Formula	Space group	Method	Remark	Result	experiment
La3Sb2P	#70	r²SCAN+rVV10	-	mean La Bader volume 23.8 Å^3; mean Sb Bader volume 43.5 Å^3; mean P Bader volume 35.4 Å^3	-
CdK2Br2F2	#139	r²SCAN+rVV10	-	volume per atom 23.1 Å³ per atom	-
AlAg2	#8	r2SCAN meta-GGA	-	elastic constant C11 170 GPa; elastic constant C12 77.8 GPa; elastic constant C13 85.6 GPa; elastic constant C22 156 GPa; elastic constant C23 82.8 GPa; elastic constant C33 148 GPa	-
Er2LaK3S6	#12	r²SCAN+rVV10	4f levels left out	energy above the convex hull 10 meV/atom; mass density 4.15 g/cm^3	-
Pd3RhLa6	#14	r2SCAN meta-GGA	-	ρλ product along the least favorable axis 43.6 ×10⁻¹⁶ Ω m²	-
AuNb6Ta5	#71	r2SCAN meta-GGA	-	real permittivity ε′ at 633 nm -8.2; optical dielectric constant (imaginary part, 633 nm) 24	-
Ga2PdRhSc4	#166	r2SCAN meta-GGA	-	4s orbital population per Ga atom (occupied states) 1.3; occupied Ga 4s band center relative to the Fermi level -6.72 eV; 4p orbital population per Ga atom (occupied states) 2.7; occupied Ga 4p band center relative to the Fermi level -2.47 eV	-
VAgCaO4	#62	r2SCAN meta-GGA	-	main component V_zz of the EFG tensor at Ag -10.5 ×10²¹ V/m²; Ag quadrupolar asymmetry parameter η_Q 0.41; main component V_zz of the EFG tensor at Ca -1.38 ×10²¹ V/m²; Ca quadrupolar asymmetry parameter η_Q 0.75; abs(C_Q) for Ca 1.36 MHz; frequency of the uppermost Ca NQR line 0.273 MHz	-
In13Pd6Yb2	#12	r2SCAN meta-GGA	-	density of states at the Fermi energy including spin-orbit interaction 0.58 per eV per atom	-
BaP3	#12	r2SCAN meta-GGA	-	VB1–VB2 splitting 1.23 eV	-
Rb2CdSe2O6	#166	HSE06 hybrid DFT	-	calculated E_g (direct) 5.78 eV; calculated band gap with SOC 5.44 eV	band gap = 4.75 eV (powder, UV-vis diffuse reflectance)
Sm2Li2Ge3	#63	r2SCAN meta-GGA	-	5d orbital population per Sm atom (occupied states) 2.2; occupied Sm 5d band center relative to the Fermi level -2.32 eV; 4s orbital population per Ge atom (occupied states) 1.4; occupied Ge 4s band center relative to the Fermi level -8.58 eV; 4p orbital population per Ge atom (occupied states) 3.1; occupied Ge 4p band center relative to the Fermi level -2.46 eV	-
PbSr2Si3O9	#2	r2SCAN meta-GGA	-	formation energy per atom -2.97 eV/atom	-
AgAu2Sb	#26	r2SCAN meta-GGA	-	main component V_zz of the EFG tensor at Ag 5.37 ×10²¹ V/m²; Ag quadrupolar asymmetry parameter η_Q 0.64; main component V_zz of the EFG tensor at Sb -3.41 ×10²¹ V/m²; Sb quadrupolar asymmetry parameter η_Q 0.60; abs(C_Q) for Sb 44.8 MHz; frequency of the uppermost Sb NQR line 12.7 MHz	-
PaLi2Rb2S4	#12	r²SCAN+rVV10	-	formation energy per atom -1.70 eV/atom	-
Zn2Cu4TiMg	#123	r2SCAN meta-GGA	-	average interband contribution to Im(ε) in the 800–2500 nm range 37	-